Calculated properties

Measurements on unstrained SrS (NaCl type, Fm-3m) find a density of 3.7 g/cm³. DFT-PBEsol predicts that rock-salt SrS in Fm-3m (+0.75% biaxial strain in the (001) plane) has a density of 3.692 g cm⁻³, an average nearest-neighbor distance of 2.977 Å, a shortest Sr–X distance (X in the first shell) of 2.977 Å, a distance from Sr to its farthest first-shell neighbor of 3.006 Å and an εzz (z normal to the (001) plane) of -0.221 %. When BP (cubic, F-43m) is measured, the density is 2.9 g/cm³ (298 K). DFT-PBEsol predicts that wurtzite boron monophosphide in P63mc has a unit cell dimension a of 3.180 Å, a c of 5.275 Å, a density of 3.005 g cm⁻³, an average nearest-neighbor distance of 1.952 Å, a shortest B–X distance (X in the first shell) of 1.952 Å and a distance from B to its farthest first-shell neighbor of 1.973 Å. DFT-r2SCAN predicts that Ti3SiCN3 in P4mm has a density of 5.050 g cm⁻³, an average nearest-neighbor distance of 1.986 Å, a unit cell dimension a of 2.982 Å, a c of 8.349 Å and an average Si-site bond length (6 nearest neighbors) of 2.033 Å. PBE+D3 predicts that rock salt sodium fluoride in Fm-3m has an electron effective mass of 0.56 m_0. In the lab, unstrained MgB2 (P6/mmm) shows a volume of 9.68 Å³/atom (diffraction). vdW-DF-cx gives AlB2-type MgB2 in P6/mmm (-1.6% uniaxial strain along [0001]) a volume of 9.6 Å³ per atom. DFT-PBEsol predicts that tetragonal lanthanum carbide (at 4 GPa) has a wavenumber of the lowest-lying optical phonon at the Brillouin zone centre (negative if imaginary) of 307.4 cm-1. optB86b-vdW gives AlInN2 in R3m a hole conductivity effective mass (directional harmonic mean) of 0.357 m_0. DFT-r2SCAN gives Ta2W in P-3m1 an electronic density of states near the Fermi level (within about 0.2 eV) of 0.924 states/eV per atom, an avg. Fermi velocity vF of 4.760 10⁵ m/s, a polarization-averaged intraband plasma energy of 6.816 eV, a ħω_p,ab of 6.947 eV, a free-carrier plasma energy in the c direction of 6.547 eV and a ρ0λ averaged over transport directions of 6.483 10⁻¹⁶ Ω m².